According to r2SCAN, Li3VO4 in Pmn21 has a static dielectric constant of 6.5. In the lab, it shows a static permittivity of 6.65 (powder, microwave dielectric measurement).
According to HSE06, Bi2WO6 in No. 42 has a static dielectric constant of 31.5. When Bi2WO6 (russellite, Pca21) is measured, the static permittivity is 60 (298 K).
According to r2SCAN, CsYO2 in No. 194 has a static dielectric constant of 16.1.
At the r2SCAN+rVV10 level, CsHgBr3 in No. 152 shows a static dielectric constant of 13.1.
At the r2SCAN level, WMo4Te4Se6 in No. 8 shows a static dielectric constant of 13.4.
At the r2SCAN level, Zn3Si2S3 in No. 160 shows a static dielectric constant of 12.9.
At the r2SCAN+rVV10 level, PbBrCl in No. 129 shows a static dielectric constant of 31.2.
At the r2SCAN level, Na3NbO4 in No. 31 shows a static dielectric constant of 4.9.
At the r2SCAN+rVV10 level, SrB2O4 in No. 148 shows a static dielectric constant of 5.9.
According to r2SCAN, NaAlSiS4 in No. 82 has a static dielectric constant of 6.6.
At the r2SCAN+rVV10 level, Sn2SeBr2 in No. 12 shows a static dielectric constant of 70.0.
At the r2SCAN level, Na2NiP2 in No. 63 shows a static dielectric constant of 19.5.